DFT results

When a (100) film of Y2NBi (about 11 Å thick (on the ordered crystal's own axes), with La for the outermost Y) is calculated with DFT-HSE06, the theoretical band gap is 0.00 eV.
When germanium-site silicon in Ni2YGeP (I4mm) (1 out of 5) is calculated with DFT-r2SCAN, the lattice constant a is 3.930 Å, the lattice constant c is 9.565 Å, the mean distance from the doped site to its 5 nearest neighbours is 2.286 Å and the change in volume per atom is -0.754 %.
When PdRbCsH4 (I-4m2) is calculated with SCAN, the electron effective mass is 0.65 m_e.
When Si substituting for Al in CoPtNi2Al4 (I4/mmm) (1 in 16) is calculated with MGGAC, the density of states within about 0.4 eV of the Fermi level is 0.312 states/eV per atom, the spin polarisation near the Fermi level is -8.81 %, the net spin moment of the cell is 7.115 μB and the largest spin moment on one atom is 1.459 μB.
When Cu3FeZr4 (P4/mmm) is calculated with DFT-r2SCAN (remark: doubtful), the shear modulus (Hill average) is 37.71 GPa, the Young's modulus (Hill average) is 102.7 GPa, the elastic constant C11 is 179.1 GPa, the elastic constant C12 is 92.62 GPa, the elastic constant C13 is 100.4 GPa and the elastic constant C33 is 165.1 GPa.
We ran DFT-r2SCAN on a neutral gallium-on-gold antisite (site 1 of 3) in AlGa3Au4Sr2 (P-4m2) (30-site supercell) and found that its density of states within about 0.4 eV of the Fermi level is 0.405 states/eV per atom.
We ran PBEsol+DMFT on silicon-site vanadium in stannite-type ZnCu2SiTe4 (1 out of 4) and found that its largest lasting moment of a d shell in the paramagnet is 2.547 μB and its largest instantaneous moment of a d shell is 2.936 μB.
We ran r2SCAN+rVV10 on BiNbO4 (I41/a) and found that its volume is 13.2 Å³/atom. Experiment gives BiNbO4 (P-1) a volume of 13.55 Å³/atom (diffraction).
When GaIn4AsSb4 (R3m) is calculated with DFT-PBEsol, the formation energy is -0.09 eV/atom.
When AlAuTi (I4mm) is calculated with r2SCAN+rVV10, the density of states within about 0.2 eV of the Fermi level is 0.500 states/eV per atom and the mean Fermi velocity is 4.366 10⁵ m/s.
We ran DFT-HSE06 on the Al2CaSe4 (100) surface (I422) (film thickness 7.4 Å) and found that its theoretical band gap is 3.86 eV.
When the CrTa5 (010) surface (Cmmm) (film thickness 13.6 Å) is calculated with SevenNet-l3i5 (machine-learned potential), the surface energy is 2.28 J/m2.
When niobium-site hafnium in Mo3Nb2Ti (P4/mmm) (1 out of 8) is calculated with r2SCAN+rVV10, the substitution energy is 0.45 eV.
When SnPt7Sb2 (I4/mmm) is calculated with DFT-r2SCAN, the density of states within about 0.2 eV of the Fermi level is 0.228 states/eV per atom.
When a neutral Nb-on-Ta antisite in TaNb5C3 (R3) (36-atom cell, from the pure elements) is calculated with DFT-HSE06 (remark: doubtful: it includes the strain energy of another functional's geometry), the formation energy is 0.18 eV.
We ran SCAN+rVV10 on the Mo3Ta (101) surface (P4/nmm) (film thickness 9.2 Å) (remark: doubtful: it includes the strain energy of another functional's geometry) and found that its surface energy is 3.80 J/m2.